Simulation summary

Within HSE06 hybrid DFT, neutral C at an interstitial site (C_i) in CaPt6B2 (P-31m, #162) (27-atom cell) is found to have a N(E) within ~0.4 eV of E_F of 0.198 states/eV per atom.

Within DFT (PBEsol), MnRu2Sb (Fm-3m, #225) is found to have a N(E) within ~0.4 eV of E_F of 0.570 states/eV per atom, a spin polarization near the Fermi level of 90.25 %, a largest atomic spin magnetic moment of 3.425 μ_B, an E_MAE (easy axis > 0) of 0.000 meV per atom, a uniaxial magnetocrystalline anisotropy constant K_u (positive for easy axis) of 0.000 MJ/m³ and a μ_orb of the most magnetic element of 0.035 μ_B. Experimentally, it has an ordered moment of 4.4 μB (for Mn, neutron diffraction).

Within rMS-RPBEl, Ba5Pt2In (Fmmm, #69) is found to have a N(E) within ~0.4 eV of E_F of 0.753 states/eV per atom.

Hf5Ti2C7 (P-1) was studied in HSEsol, where its N(E) within ~0.4 eV of E_F equals 0.102 states/eV per atom.

Within mTASK, Pt substituting for Ag (site 6 of 6) in Ag2Cu (P3m1) (1 in 24) is found to have a N(E) within ~0.4 eV of E_F of 0.244 states/eV per atom.

Nb3S4 (P63/m, #176) was studied in r2SCAN+rVV10, where its N(E) within ~0.4 eV of E_F equals 0.405 states/eV per atom.

As substituting for S (site 4 of 5) in ZrMo3S5Te3 (P3m1) (1 in 20) was studied in rVV10, where its N(E) within ~0.4 eV of E_F equals 0.312 states/eV per atom and its largest atomic spin magnetic moment equals 0.000 μ_B.

ZrAg4 (C2/m, #12) was studied in LDA (VWN), where its N(E) within ~0.4 eV of E_F equals 0.446 states/eV per atom.

Within r2SCAN+rVV10, In substituting for Sb in Zr6VSb2 (P31m) (1 in 6) is found to have a N(E) within ~0.4 eV of E_F of 0.827 states/eV per atom.

Ge-site In (InGe) in Ni5GeSi (P4/mmm, #123) (1 in 4) was studied in DFT (PBEsol), where its N(E) within ~0.4 eV of E_F equals 0.613 states/eV per atom.

A neutral Fe vacancy defect (VFe) (site 2 of 2) in Fe3Co5 (R-3m, #166) (32-atom cell) was studied in r2SCAN meta-GGA, where its N(E) within ~0.4 eV of E_F equals 0.577 states/eV per atom, its spin polarization near the Fermi level equals -52.15 %, its net spin magnetisation per cell equals 69.13 μ_B and its largest atomic spin magnetic moment equals 3.076 μ_B.

Within r2SCAN-L, Ir2CoAl3 (P4/mmm, #123) is found to have a N(E) within ~0.4 eV of E_F of 0.225 states/eV per atom, a spin polarization near the Fermi level of 30.22 % and a largest atomic spin magnetic moment of 0.553 μ_B.

Within HSE06 hybrid DFT, a neutral Pt interstitial in Zr3Pt4Si4 (Immm) (33-atom cell) is found to have a N(E) within ~0.4 eV of E_F of 0.287 states/eV per atom.

Within r2SCAN meta-GGA, CrRhNi6 (P-6m2) is found to have a N(E) within ~0.4 eV of E_F of 1.193 states/eV per atom, a spin polarization near the Fermi level of -17.31 % and a largest atomic spin magnetic moment of 2.863 μ_B.

A neutral C interstitial in TiMnRuSi (F-43m) (32-atom cell) was studied in HISS, where its N(E) within ~0.4 eV of E_F equals 0.040 states/eV per atom, its spin polarization near the Fermi level equals 77.07 %, its net spin magnetisation per cell equals 6 μ_B and its largest atomic spin magnetic moment equals 2.834 μ_B.

In-site Tl (TlIn) in Ba3Pd7In2 (C2/m, #12) (1 in 6) was studied in HSE06 hybrid DFT, where its N(E) within ~0.4 eV of E_F equals 0.344 states/eV per atom.